Calculated properties

| Compound | Symmetry | Case | Functional | Remark | Result | experiment |
|---|---|---|---|---|---|---|
| rhombohedral GaAsSe | #166 | - | r²SCAN+rVV10 | - | ΔHf -0.43 eV atom⁻¹ | - |
| tetragonal Ba3Sn2O5S2 | #139 | - | r²SCAN+rVV10 | - | magnetic moment per atom 0.00 μB/atom | - |
| La3Mg2Sb3O14 | R-3m | - | r²SCAN | - | ΔHf -2.68 eV atom⁻¹ | - |
| rock-salt TiN | - | - | r²SCAN, from the optical spectrum | - | intraband plasma frequency 7.85 eV | plasma energy 7 eV |
| rhombohedral yttrium indium sulfide (YInS2) | #166 | - | DD-r²SCANH with spin-orbit coupling | - | lowest direct band-to-band transition energy minus band gap in DD-r2SCANH 1.06 eV | - |
| tetragonal tantalum iron tin telluride (Ta2Fe2SnTe) | #115 | - | r²SCAN+rVV10 | - | elastic shear modulus 96 GPa; Young's modulus (Y) 247 GPa | - |
| tetragonal RhSbO4 | #109 | - | HSE06 | - | computed bandgap 1.98 eV | - |
| CdSc2O4 | Fd-3m | - | DD-r²SCANH with spin-orbit coupling | - | lowest direct band-to-band transition energy minus band gap in DD-r2SCANH 0.00 eV | - |
| orthorhombic strontium calcium zirconium oxide (SrCaZr2O6) | #26 | - | r²SCAN | - | elastic shear modulus 91 GPa; Young's modulus (Y) 229 GPa | - |
| tetragonal hafnium tantalum silicide (HfTaSi) | #127 | - | r²SCAN | - | ΔHf -0.70 eV atom⁻¹ | - |
| rhombohedral bismuth manganese hafnium oxide (Bi2MnHfO6) | #146 | - | r²SCAN+U | - | elastic shear modulus 20 GPa; Young's modulus (Y) 57 GPa | - |
| Cu4Ti3O8 | R-3m | - | r²SCAN+U | - | mass density 4.91 g/cc; decomposition energy (negative if stable) 96 meV per atom | - |
| orthorhombic intermetallic CoNi2 | #62 | - | r²SCAN | - | mean atomic volume 10.6 Å3/atom | - |
| orthorhombic calcium lanthanum neodymium oxide (Ca2LaNdO4) | #74 | - | r²SCAN, for the best-conducting or the mean polarisation | - | lowest plasmon energy for the electric field along the most conductive direction or averaged over directions 2.55 eV | - |
| trigonal iron osmium telluride (Fe2OsTe6) | #162 | - | r²SCAN | - | elastic shear modulus 85 GPa; Young's modulus (Y) 202 GPa | - |
| tetragonal intermetallic LaPtAl3 | #107 | (110) slab | r²SCAN | - | work function φ 3.80 eV | - |
| NiAs-type MgTe | #194 | - | PBEsol | - | elastic shear modulus 23 GPa; Young's modulus (Y) 61 GPa | - |
| triclinic mercury molybdenum oxide (Hg2Mo2O7) | #2 | - | HSE06 | - | computed smallest direct gap 3.03 eV; computed band gap including spin-orbit coupling 3.04 eV | - |
| rhombohedral Be3AlPSe3 | #160 | (11-23) slab | r²SCAN | may be polar | surface energy per unit area 0.89 J m⁻² | - |
| rock-salt CrN | Fm-3m | - | r²SCAN | - | mass density 6.17 g/cc; decomposition energy (negative if stable) -315 meV per atom; cohesion energy 5.00 eV atom⁻¹ | density 6.14 g/cm³ (cubic, theoretical density), cohesive energy 5.15 eV per atom (rock-salt) |
| BiB3O6 | Pna21 | - | r²SCAN | - | bulk modulus B 149 GPa | BiB3O6 (C2): bulk modulus 38 GPa (high-pressure powder XRD) |
| hexagonal tungsten rhenium carbide (W5ReC6) | #189 | - | r²SCAN, with independent particles | - | k_film(365 nm) 2.46; index of refraction of the film at 365 nm 4.18 | - |
| rhombohedral tin telluride (Sn2Te3) | #166 | - | r²SCAN+rVV10 | - | charge-current spin polarization Pj (majority spin positive) 0.00 %; root mean square Fermi velocity 6.41 10⁵ m/s; smallest unscreened plasma frequency for any polarisation direction 3.67 eV; bulk resistivity times mean free path, ρ0λ 22.5 10⁻¹⁶ Ω m²; best-axis resistivity scaling figure of merit ρ0 × λ 22.4 10⁻¹⁶ Ω m²; resistivity × electron MFP, worst axis 22.5 10⁻¹⁶ Ω m² | - |
| monoclinic yttrium indium nitride (YIn11N12) | #8 | - | r²SCAN | - | clamped-ion permittivity ε∞ computed with the r2SCAN functional 8.08 | - |
| Mg2SnGeSb4 | I-4 | - | HSE06 | - | computed bandgap 0.96 eV | - |
| rhombohedral intermetallic Ti2W3Re2Os | #166 | (10-11) slab | r²SCAN | - | work function φ 3.85 eV | - |
| monoclinic nickel vanadium oxide (NiVO2) | #11 | - | r²SCAN | - | magnetic moment per atom 0.25 μB/atom | - |
| triclinic Cs5OsTa4OF29 | #1 | - | HSE06 | - | computed bandgap 2.45 eV | - |
| rhombohedral scandium sulfide (Sc4S3) | #166 | - | r²SCAN | - | mean atomic volume 19.0 Å3/atom | - |
| BeZrO3 | R-3c | - | HSE06 | - | computed bandgap 5.73 eV | - |
| monoclinic yttrium aluminum titanium oxide (YAlTiO5) | #15 | - | r²SCAN | - | ΔHf -3.49 eV atom⁻¹ | - |
| Sr2SbI | R-3m | - | HSE06 | - | computed bandgap 1.72 eV | - |